First-principles data

Pt3Hg [Pm-3m], +1.6% biaxial strain in the (111) plane, other dimensions held
functional: LDA
remark: without LO-TO splitting
highest optical phonon frequency at Γ: 174 cm⁻¹

Al4PAsSb2 [P1]
functional: PET-OMat-S (machine-learned potential)
remark: without LO-TO splitting
highest optical phonon frequency at Γ: 384 cm⁻¹

BiTeCl [P63mc], +0.75% uniaxial strain along [0001]
functional: rVV10
remark: without LO-TO splitting
highest optical phonon frequency at Γ: 186 cm⁻¹

LuZn3PAs2 [P-6m2]
functional: PET-MAD-S 1.6 (machine-learned potential)
remark: without LO-TO splitting
highest optical phonon frequency at Γ: 364 cm⁻¹

GaAl3As4 [Amm2], +1.5% uniaxial strain along [100]
functional: PBEsol
remark: without LO-TO splitting
highest optical phonon frequency at Γ: 372 cm⁻¹

Zn2STe [R3m], +2.25% uniaxial strain along [0001]
functional: vdW-DF-cx
remark: without LO-TO splitting
highest optical phonon frequency at Γ: 282 cm⁻¹

2H-WSSe [P63mc], -1% biaxial strain in the (0001) plane
functional: rev-vdW-DF2
remark: without LO-TO splitting
highest optical phonon frequency at Γ: 413 cm⁻¹
experiment: WSSe (Janus 2H-type monolayer, P3m1): highest zone-centre phonon 420 cm⁻¹ (monolayer, 298 K, Raman)

BeMn2S2Se [P3m1]
functional: MACE-MPA-0 (machine-learned potential)
remark: not the ground state; without LO-TO splitting
highest optical phonon frequency at Γ: 498 cm⁻¹

α-PbO, -1.5% biaxial strain in the (001) plane, other dimensions held
functional: LDA
remark: without LO-TO splitting
highest optical phonon frequency at Γ: 468 cm⁻¹

cubic perovskite LaAlO3
functional: PET-MAD-S 1.6 (machine-learned potential)
remark: without LO-TO splitting
highest optical phonon frequency at Γ: 653 cm⁻¹

ZrVC2 [C2/m]
functional: PET-OMat-S (machine-learned potential)
remark: without LO-TO splitting
highest optical phonon frequency at Γ: 723 cm⁻¹

KNbH3 [Pm-3m], -1% biaxial strain in the (111) plane
functional: PBE
remark: without LO-TO splitting
highest optical phonon frequency at Γ: 1344 cm⁻¹

PdSe [P63/mmc]
functional: PET-MAD-S 1.6 (machine-learned potential)
remark: without LO-TO splitting
highest optical phonon frequency at Γ: 167 cm⁻¹

SrCaSn2O6 [P4/mmm]
functional: MACE-MPA-0 (machine-learned potential)
remark: without LO-TO splitting
highest optical phonon frequency at Γ: 773 cm⁻¹

rock-salt NaCl [Fm-3m]
functional: PBEsol
remark: without LO-TO splitting
highest optical phonon frequency at Γ: 171 cm⁻¹
experiment: NaCl (Fm-3m): highest zone-centre phonon 164 cm⁻¹ (film, far-infrared transmission)

alpha-SnO [P4/nmm], +1.2% biaxial strain in the (001) plane
functional: optB88-vdW
remark: doubtful: the pseudopotential, basis or grid may have caused an error; without LO-TO splitting
highest optical phonon frequency at Γ: 412 cm⁻¹

BAs [P63/mmc], +3% uniaxial strain along [11-20]
functional: GFN1-xTB (tight binding)
remark: without LO-TO splitting
highest optical phonon frequency at Γ: 828 cm⁻¹
experiment: unstrained BAs (zinc blende, F-43m): highest zone-centre phonon 698 cm⁻¹ (single crystal, 294 K, Raman spectroscopy)

InS [C2/m], +2% biaxial strain in the (010) plane
functional: PBE+D3(BJ)
remark: without LO-TO splitting
highest optical phonon frequency at Γ: 278 cm⁻¹
experiment: unstrained InS (Pnnm): highest zone-centre phonon 317.6 cm⁻¹ (single crystal, 300 K, Raman scattering)

Al3PAs2 [Imm2]
functional: r²SCAN
remark: without LO-TO splitting
highest optical phonon frequency at Γ: 422 cm⁻¹

CoAl3 [Pm-3m], +3% uniaxial strain along [111]
functional: PBE
remark: without LO-TO splitting
highest optical phonon frequency at Γ: 421 cm⁻¹

zinc blende GaN, +0.8% uniaxial strain along [001]
functional: revPBE+D3
remark: without LO-TO splitting
highest optical phonon frequency at Γ: 576 cm⁻¹
experiment: unstrained GaN (F-43m): highest zone-centre phonon 552 cm⁻¹

Ta3Al5 [Pmmm]
functional: PET-OMAD-S (machine-learned potential)
remark: without LO-TO splitting
highest optical phonon frequency at Γ: 357 cm⁻¹

InAlSb2 [I-42d], +3% biaxial strain in the (001) plane
functional: PBE+D4
remark: without LO-TO splitting
highest optical phonon frequency at Γ: 296 cm⁻¹

Ge3Sn [P3m1]
functional: GFN1-xTB (tight binding)
remark: without LO-TO splitting
highest optical phonon frequency at Γ: 240 cm⁻¹

Al2O3 [R3m], +1.5% biaxial strain in the (0001) plane, other dimensions held
functional: r²SCAN
remark: without LO-TO splitting
highest optical phonon frequency at Γ: 804 cm⁻¹
experiment: unstrained Al2O3 (corundum, R-3c): highest zone-centre phonon 751 cm⁻¹ (ceramic, Raman backscattering)

Ge3Si [P3m1]
functional: PBEsol
remark: without LO-TO splitting
highest optical phonon frequency at Γ: 398 cm⁻¹

HfGe2SiO8 [Pmmm]
functional: PBEsol
remark: without LO-TO splitting
highest optical phonon frequency at Γ: 905 cm⁻¹

Mg2SiO4 [Fd-3m]
functional: PBE
remark: without LO-TO splitting
highest optical phonon frequency at Γ: 794 cm⁻¹
experiment: highest zone-centre phonon 834 cm⁻¹ (Raman)

ZrNCl, sheet, -1.2% biaxial strain in its plane
functional: WC
remark: without LO-TO splitting
highest optical phonon frequency at Γ: 686 cm⁻¹

TiNbCo4Al2 [R-3m]
functional: PET-OMat-S (machine-learned potential)
remark: without LO-TO splitting
highest optical phonon frequency at Γ: 323 cm⁻¹

Ta2O5 [Cmmm], +3% uniaxial strain along [100]
functional: PBE
remark: without LO-TO splitting
highest optical phonon frequency at Γ: 825 cm⁻¹

Hf2ZrTiS8 [P2/m], +1.5% uniaxial strain along [010]
functional: PBE+D3(BJ)
remark: without LO-TO splitting
highest optical phonon frequency at Γ: 335 cm⁻¹